[MACE-MPA-0 (machine-learned potential)] pyrochlore Lu2Zr2O7 [Fd-3m]: volume = 13 Å³/atom
[PBE0] CdHgS2 [P-4m2], fixed CdHgSe2 cell: calculated band gap = 1.4 eV
[PBEsol] α-tellurium dioxide [P41212]: hole mass (harmonic mean over directions) = 1.716 m_e
[PBEsol] CuAu-ordered InGaSb2: volume = 32 Å³/atom
[SevenNet-l3i5 (machine-learned potential)] L10 NiFe [P4/mmm], at 15 GPa: lowest optical phonon at the zone centre (negative if imaginary) = 227.9 cm⁻¹
[WC] Cr3Hf2ZrN6 [Amm2], at p = 12 GPa: magnetic moment = 0.6 μB/atom
[PBE] PdPtGeSi [Pm], at p = 2.5 GPa: density of states at the Fermi level = 0.252 states/eV per atom
[rev-vdW-DF2] Mn2PCl [P3m1]: magnetic moment = 0.1 μB/atom
[MACE-MPA-0 (machine-learned potential)] CSi7 [Amm2], (100)-plane biaxial strain: -1.2%: volume = 17 Å³/atom
[PBE+U] LiGeVO4 [Cmcm]: lattice constant a = 5.629 Å, lattice constant b = 8.570 Å, lattice constant c = 6.248 Å
[CHGNet 0.3.0 (machine-learned potential)] fluorite-type cobalt disilicide: volume = 13 Å³/atom [measured: volume = 12.87 Å³/atom (diffraction)]
[r2SCAN] In2Ga3As5 [Imm2], -2.4% biaxial strain in the (001) plane: volume = 24 Å³/atom
[PBE] bismuth scandate (BiScO3) [R3m], at p = 5 GPa: mean electronic relative permittivity = 5.543, long-wavelength refractive index (mean over directions) = 2.354, birefringence (extraordinary less ordinary index) = -0.093
[PBEsol] MnTiPSb [P3m1], at p = 2 GPa: volume = 16 Å³/atom
[GW (G₀W₀@PBE)] GeSiO4 [P21/c]: calculated band gap = 5.2 eV
[PET-OMAD-S (machine-learned potential)] Ga3PAs2 [Imm2]: formation energy = -0.3 eV/atom
[PBE] 4H-silicon carbide, initially P63mc, polymorph 1: static dielectric constant = 11 [measured: static permittivity = 9.7 (4H, 300 K)]
[PET-OMAD-S (machine-learned potential)] Cd5S2SeTe2 [I-4m2] (remark: without LO-TO splitting): highest zone-center phonon = 258 cm-1
[rigid-ion Morse (force field)] BaSrZr2O6 [Amm2] (remark: doubtful; without LO-TO splitting): highest zone-center phonon = 871 cm-1
[PBE] SrCaTi2O6 [P4/mmm], fixed SrCaZr2O6 cell (remark: doubtful): hole mass (harmonic mean over directions) = 1.362 m_e
[MACE-MPA-0 (machine-learned potential)] W2Co3Ag [R-3m]: elastic constant C44 = 89.99 GPa, Poisson's ratio (Hill average) = 0.323, longitudinal speed of sound in a polycrystal = 5.160 km/s, transverse speed of sound in a polycrystal = 2.639 km/s, elastic Debye temperature = 371.3 K
[PBEsol+D3] Cd2SSe [P-4m2], -1% axial strain in the [100] direction: volume = 26 Å³/atom
[r2SCAN] Mg3PtSe2Te2 [Pmmm]: density of states within about 0.2 eV of the Fermi level = 0.320 states/eV per atom
[MACE-MPA-0 (machine-learned potential)] Li2RhInO4 [P-3m1]: formation energy = -1.5 eV/atom
[PET-MAD-S 1.6 (machine-learned potential)] lanthanum hexaboride (LaB6) [Pm-3m], (111)-plane biaxial strain: -1%: volume = 10 Å³/atom [measured: unstrained LaB6 (Pm-3m): volume = 10.26 Å³/atom (diffraction)]
[r2SCAN] TiTaGe2Si2 [F222]: density of states within about 0.2 eV of the Fermi level = 0.269 states/eV per atom
[PBE] SrCaZrTiO6 [P4/n], -1.2% axial strain in the [110] direction: lattice constant c = 8.147 Å, density = 4.731 g/cm³, mean distance to the nearest neighbour = 2.093 Å, shortest distance from Sr to its first shell of neighbours = 2.584 Å, longest distance from Sr to its first shell of neighbours = 2.799 Å, mean transverse strain = 0.243 %
[MACE-MPA-0 (machine-learned potential)] vanadium dioxide(B) [C2/m]: volume = 12 Å³/atom [measured: volume = 11.42 Å³/atom (diffraction)]
[r2SCAN+rVV10] ReAg2Cl6 [R-3] (remark: not the ground state; doubtful): electron effective mass = 1.34 m_e
[PBE] ZnRh2O4 [Fd-3m], -2% biaxial strain in the (001) plane: energy relative to the unstrained cell = 6.956 meV/atom, mean in-plane stress, positive in tension = -4.730 GPa
[r2SCAN] fcc palladium: volume = 15 Å³/atom [measured: volume = 14.71 Å³/atom (diffraction)]
[PBE] GaAl2 [C2/c], at p = 4 GPa: density of states within about 0.2 eV of the Fermi level = 0.368 states/eV per atom